Measurements on SiS2 (Ibam) find a = 5.564 Å (structure determination, on the paper's own axes) and a density of 2.04 g/cm³ (orthorhombic). At the HSE06+D3 level, orthorhombic SiS₂ shows a lattice parameter a of 5.567 Å, a unit-cell edge length b of 10.17 Å, a unit-cell parameter c of 5.534 Å, a theoretical density of 1.954 g/cm3, an average nearest-neighbour interatomic distance of 2.126 Å and a shortest bond length from S to its first coordination sphere of 2.126 Å. Experimentally, AgInTe2 (I-42d) has a volume of 33.02 Å³/atom (diffraction). At the DFT-HSE06 level, chalcopyrite AgInTe₂ shows a V/N of 34 Å³ per atom. At the HSE12s level, Ca₂LiGa₃Al₄ (#115) shows a computed band gap of 0.0 eV. At the DFT-PBEsol level, Sr₆SiGeO₂ (#123) shows a theoretical density of 4.395 g/cm3, an average nearest-neighbour interatomic distance of 2.702 Å, a lattice parameter a of 4.992 Å, a unit-cell parameter c of 9.983 Å and a mean Sr-site bond distance (CN = 2) of 2.496 Å. At the rSCAN level, MnFe (P6mm) (remark: doubtful: it includes the strain energy of another functional's geometry) shows a formation energy from the elements of 0.2 eV/atom. According to DFT-PBEsol, ordered Mg₀.₈Hg₀.₂Te (#166) has a reflectance R at λ = 589 nm of 38.27 %, an index of refraction n for 589 nm light of 3.921, a k at 589 nm of 1.091, an index of refraction n for 193 nm light of 1.189 and a k at 193 nm of 2.511. Experiment gives unstrained GeTe (distorted rock salt, R3m) a band gap of 0.6 eV. According to DFT (LDA), rhombohedral GeTe (+3% shear deformation between [11̄00] and [112̄0]) has a computed band gap of 0.2 eV. At the PET-OMat-S (machine-learned potential) level, Mn₂Fe₃Tl₄ (#164) (at p = 12 GPa) shows a V/N of 15 Å³ per atom. At the rVV10 level, NbWMoS₆ (#156) (+1.5% uniaxial deformation along [112̄0]) shows a mean density of states in a window of roughly ±0.2 eV centred on E_F of 0.322 states/eV per atom, an E(ε) − E(0) of 2.261 meV atom⁻¹ and a uniaxial stress σ (positive in tension) of 2.500 GPa. At the HSEsol level, Ti₃MoRu₃Co (#99) shows a net magnetic moment μ of 0.3 μB per atom. At the DFT-r2SCAN level, Al₅P₂BiSb₂ (#160) shows a computed direct gap E_g,dir of 0.335 eV. According to PET-OMAD-S (machine-learned potential), wolframite-type GaTaO4 (P2/c) (+1% biaxial strain in the (010) plane) has a V/N of 11 Å³ per atom.